First-principles data

At the HISS level, Au8InSn2 in C2/m (-1.5% biaxial strain in the (001) plane) shows a calculated Eg of 0.00 eV.

At the HSE03 level, Ti3S3Se2Te in #156 shows a calculated Eg of 0.00 eV.

At the r2SCAN50 level, GaIn2Se2S in #156 shows a calculated Eg of 3.58 eV.

According to HSEsol, Mg2Cd3ZnS6 in P2/m has a calculated Eg of 1.12 eV.

At the AM05 level, CaCo2Ge2 in I4/mmm (on the lattice of CaCo2Sn2) shows a calculated Eg of 0.00 eV.

According to SOGGA, Hf4Ta2TiZrGe4 in #25 has a calculated Eg of 0.00 eV.

At the evGW0@r2SCAN level, Ga8As7Sb in #121 shows a calculated Eg of 1.40 eV.

At the HSE12 level, BaFe4O7 in P63/m (remark: not the ground state) shows a calculated Eg of 3.31 eV.

According to DFT-HSE06, Ga2SiSe in #122 has a calculated Eg of 1.80 eV.

According to evGW0@r2SCAN, WNbNaO6 in #113 (+0.5% biaxial strain parallel to (001)) has a calculated Eg of 4.16 eV.

According to DFT-PBEsol, Tl5Ag in #123 (with the lattice vectors of AgIn5) has a calculated Eg of 0.00 eV.

At the r2SCAN+D3(BJ) level, InGa7Se7S in P3m1 (+3% biaxial strain in the (0001) plane, other dimensions held) shows a calculated Eg of 0.79 eV.

According to rSCAN, BiZn2Rh3 in #164 has a calculated Eg of 0.00 eV.

At the LDA (VWN) level, Pd2Pt7La3 in #166 shows a calculated Eg of 0.00 eV.

Measurements on unstrained GaY3O6 (Cmc21) find a band gap of 5.49 eV (powder, UV-visible absorption). At the DFT-r2SCAN level, GaY3O6 in #36 (-1% biaxial strain parallel to (001)) shows a calculated Eg of 4.47 eV.

At the DFT-HSE06 level, VSrF6 in #166 shows a calculated Eg of 3.25 eV.

At the PBEsol+DMFT level, D03 Fe3Ge (+1.5% uniaxial deformation along [111], cell otherwise fixed) shows a calculated Eg of 0.00 eV.

At the DFT-HSE06 level, VSiSe in P4/nmm shows a calculated Eg of 0.00 eV.

According to GW (G0W0@PBEsol), dibarium trisilicate (Ba2Si3O8) in #4 (+1.5% biaxial strain parallel to (001)) has a calculated Eg of 6.68 eV.

According to MN12-SX, Au2TlKI4 in #23 (-1.2% biaxial strain parallel to (010)) has a calculated Eg of 3.37 eV.

At the DFT (LDA) level, Co4InSn2Sb in I4/mmm (on the lattice of Ag4InSn2Sb) shows a calculated Eg of 0.00 eV.

According to DFT-PBEsol, Sc3As2Se in #194 (ε_[0001] = -3%, uniaxial) has a calculated Eg of 0.00 eV.

At the DFT-HSE06 level, Zn3MgSe4 in #12 (with the lattice vectors of MgCd3Se4) shows a calculated Eg of 1.65 eV.

At the LDA+U level, Au2RuO2F4 in #12 shows a calculated Eg of 0.00 eV.